First-principles data

HgF in I4/mmm, at 2 GPa / LDA (remark: doubtful: it relaxed to a cell whose proportions differ from the given one's by over 8%) / cell volume per atom: 15.7 Å³ per atom; vs expt.: HgF (I4/mmm) at ambient pressure: volume = 18.25 Å³/atom (diffraction)
Cs2Cd2SnTe4 in C2/m, -1% uniaxial strain along [100] / PBEsol / cell volume per atom: 36.6 Å³ per atom
MoV in Fd-3m, No. 227 / r²SCAN / cell volume per atom: 14.4 Å³ per atom
Be3Hg2S5 in R3m, No. 160 / r²SCAN / cell volume per atom: 18.5 Å³ per atom
CdCuFTe in P4/nmm, No. 129 / SCAN+rVV10 / cell volume per atom: 17.7 Å³ per atom
ZrAgSn in F-43m / HSE06 / cell volume per atom: 22.6 Å³ per atom
InSe in P-1 / PET-OMAD-S+D3(BJ) (machine-learned potential) (remark: doubtful: it relaxed to a cell whose proportions differ from the given one's by over 8%) / cell volume per atom: 23.8 Å³ per atom
Ta2TiN3 in Cm / HSE06 / cell volume per atom: 10.3 Å³ per atom